First-principles data

Formula & Space group & Case & Method & Result & lab value \\
\hline
HgZnSSe & R3m & at 4 GPa & optB88-vdW & volume 23.0 Å³/atom & - \\
SnPtS3Se & P3m1 & +0.8% biaxial strain in the (0001) plane & PBE+D3(BJ) & energy relative to the unstrained cell 1.313 meV/atom; mean in-plane stress, positive in tension 1.353 GPa & - \\
Mo3CrN4 & C2/m & at 5 GPa & DFT-PBEsol & longest distance from Mo to its first shell of neighbours 2.149 Å; change in volume -1.347 % & - \\
La2Zr2O7 & Fd-3m & +4.5% uniaxial strain along [001], other dimensions held & DFT-PBE & energy relative to the unstrained cell 22.89 meV/atom; uniaxial stress, positive in tension 11.02 GPa & - \\
W2MoS9 & Cmmm & - & DFT-PBEsol & volume 27.3 Å³/atom & - \\
V2Bi2Al2O9 & Pbam & - & DFT-r2SCAN & largest spin moment on one atom 1.770 μB & - \\
MoSeTe & P-6m2 & - & DFT (LDA) & hole mass (harmonic mean over directions) 0.770 m_e & - \\
AlBN2 & R3m & +2% biaxial strain in the (0001) plane & DFT-PBEsol & volume 8.5 Å³/atom & - \\
cubic BaSnO3 & Pm-3m & - & rigid-ion Morse (force field) & volume 14.0 Å³/atom & volume = 13.87 Å³/atom (diffraction) \\
La2TiFeO6 & Fm-3m & - & PET-OMat-S (machine-learned potential) & shear modulus (Hill average) 74.60 GPa; Young's modulus (Hill average) 192.3 GPa; elastic constant C11 275.1 GPa; elastic constant C12 89.75 GPa; elastic constant C44 64.49 GPa; Poisson's ratio (Hill average) 0.289 & - \\
Pb3W2O9 & R-3c & - & DFT-PBE & mean electron mass 1.71 m_e & - \\
Zr2SnGeO8 & I-42m & - & MACE-MPA-0 (machine-learned potential) & bulk modulus 205 GPa & - \\
In2PSb & P3m1 & - & MACE-MPA-0 (machine-learned potential) & elastic constant C44 17.93 GPa & - \\
PbHf2SiO8 & Imm2 & - & DFT-PBEsol & mean electron mass 0.28 m_e & - \\
Sn2Ge3Si3 & P3m1 & at 4 GPa & DFT (LDA) & volume 22.2 Å³/atom & - \\
MgZnSi2O6 & Cm & - & DFT-PBEsol & mean distance from the Si site to its 4 nearest neighbours 1.661 Å & - \\
boron phosphide & F-43m & on the lattice of BAs & DFT-r2SCAN & mean electronic relative permittivity 8.952; long-wavelength refractive index (mean over directions) 2.992; birefringence (extraordinary less ordinary index) 0.000 & unstrained BP (F-43m): electronic permittivity = 7.8 (300 K), refractive index = 3 \\
ZrS2 & - & sheet, -2% biaxial strain in its plane & DFT-PBE & electron affinity 5.37 eV & - \\
Al2PAs & R-3m & +1% biaxial strain in the (0001) plane & DFT-PBE & lattice constant a 3.672 Å; lattice constant c 18.10 Å; density 3.766 g/cm³; mean distance to the nearest neighbour 2.579 Å; shortest distance from P to its first shell of neighbours 2.554 Å; longest distance from P to its first shell of neighbours 2.554 Å & - \\
SnSSe & P-3m1 & +1% biaxial strain in the (0001) plane & GW (G₀W₀@PBE) & theoretical smallest direct gap 1.592 eV & - \\
Cd2Ge2N3I3 & R3 & - & DFT-HSE06 & theoretical band gap 0.00 eV & - \\
TaNbO5 & Pmm2 & - & DFT-PBEsol & volume 13.8 Å³/atom & - \\
AgAl & P-6m2 & +1% biaxial strain in the (0001) plane & SevenNet-0 (machine-learned potential) & volume 17.2 Å³/atom & unstrained AgAl (R-3m): volume = 17.18 Å³/atom (diffraction) \\
FePt2Ni & P4/mmm & - & DFT-PBE & density of states within about 0.2 eV of the Fermi level 0.818 states/eV per atom; mean Fermi velocity 3.544 10⁵ m/s; spin polarisation near the Fermi level -53.93 %; largest spin moment on one atom 3.085 μB & - \\
BiFe2AlO6 & R3 & +3.6% shear strain between [1-100] and [0001] & DFT-PBE & net moment 0.00 μB/atom & - \\
Ta2Nb2AsN3 & C2 & - & DFT (LDA) & theoretical band gap 0.00 eV & - \\
1T-platinum(IV) sulfide & - & - & r2SCAN+rVV10 & elastic constant C33 24.11 GPa; elastic constant C44 24.96 GPa; Poisson's ratio (Hill average) 0.215 & - \\
LaLuAl2O6 & I-42m & - & HSE06@PBE & theoretical smallest direct gap 5.592 eV & - \\
Fe2Bi3O7 & Cc & - & DFT-r2SCAN & largest spin moment on one atom 4.050 μB & - \\
La5AlO9 & P3m1 & - & DFT-PBEsol & volume 15.2 Å³/atom & - \\
Mn2NiAuAs2 & R3m & on the lattice of Mn2NiAuSb2 & DFT-PBE & net moment 1.50 μB/atom & - \\
Pt4GeSi3 & Pm & -2% uniaxial strain along [100] & DFT-PBEsol & lattice constant a 5.517 Å; lattice constant b 3.658 Å; lattice constant c 5.992 Å; density 12.87 g/cm³; mean distance to the nearest neighbour 2.422 Å; shortest distance from Ge to its first shell of neighbours 2.492 Å & - \\